We ran r2SCAN on Ba2Cu2ThSe5 (space group C2/m, no. 12) and found that its electronic permittivity by r2SCAN is 6.87.
When InAl4N5 (space group Cmc21) is calculated with r2SCAN, the electronic permittivity by r2SCAN is 4.70. In experiments on Al0.8In0.2N (alloy, P63mc), the electronic permittivity is 4.8 (film, along c, 300 K, spectroscopic ellipsometry).
When Li4Cu(C6H4O3N)4(OH)·3H2O (space group P1, no. 1) is calculated with r2SCAN, the electronic permittivity by r2SCAN is 2.87.
We ran r2SCAN on RbScF4 (space group Pmmn, no. 59) and found that its electronic permittivity by r2SCAN is 2.17.
When BaSnAs2 (space group C2/c, no. 15) is calculated with r2SCAN, the electronic permittivity by r2SCAN is 10.16.
When TaAsO4 (space group Pna21, no. 33) is calculated with r2SCAN, the electronic permittivity by r2SCAN is 4.87.
We ran r2SCAN on Tl2PbZrS4 (space group C2/c, no. 15) and found that its electronic permittivity by r2SCAN is 9.36.
We ran r2SCAN on monoclinic gallium oxide and found that its electronic permittivity by r2SCAN is 3.77. Experimentally, Ga2O3 (C2/m) has an electronic permittivity of 3.57 (β).
We ran r2SCAN on Hf3CO4 (space group Pnma) and found that its electronic permittivity by r2SCAN is 8.28.
We ran r2SCAN on aluminum phosphide (space group Pbca, no. 61) and found that its electronic permittivity by r2SCAN is 7.12. As measured, AlP (zincblende, F-43m) has an electronic permittivity of 7.6 (300 K).
When Ba3Ge2Si2Te (space group I-42m, no. 121) is calculated with r2SCAN, the electronic permittivity by r2SCAN is 9.32.
We ran r2SCAN on Zr2Sb2O7 (space group C2/c, no. 15) and found that its electronic permittivity by r2SCAN is 5.18.
When LiMg2Al2PTe4 (space group P21, no. 4) is calculated with r2SCAN, the electronic permittivity by r2SCAN is 5.79.
We ran r2SCAN on Tl2HgCdInTa3O14 (space group C2/m) and found that its electronic permittivity by r2SCAN is 6.07.
When LiSr2SiB3O9 (space group P63/m, no. 176) is calculated with r2SCAN, the electronic permittivity by r2SCAN is 3.11.
When CuSi2P3 (space group Cc, no. 9) is calculated with r2SCAN, the electronic permittivity by r2SCAN is 12.67.
We ran r2SCAN on ordered OsGe0.25Si0.75 (space group R3, no. 146) and found that its electronic permittivity by r2SCAN is 21.76.
When tetragonal tungsten trioxide (space group P4/ncc, no. 130) is calculated with r2SCAN, the electronic permittivity by r2SCAN is 5.89. When WO3 (P21/c) is measured, the electronic permittivity is 5 (300 K).
When Tl2MoO6 (space group C2/c, no. 15) is calculated with r2SCAN, the electronic permittivity by r2SCAN is 6.20.
When KBaBiWO6 (space group P21/m, no. 11) is calculated with r2SCAN, the electronic permittivity by r2SCAN is 4.72.
We ran r2SCAN on CsSmS2 (space group P63/mmc, no. 194) and found that its electronic permittivity by r2SCAN is 4.69.
We ran r2SCAN on MgIn2SnN4 (space group I-4, no. 82) and found that its electronic permittivity by r2SCAN is 7.00.
When chalcopyrite zinc silicon nitride is calculated with r2SCAN, the electronic permittivity by r2SCAN is 4.85.
We ran r2SCAN on CoSi3P3 (space group Cm, no. 8) and found that its electronic permittivity by r2SCAN is 16.29.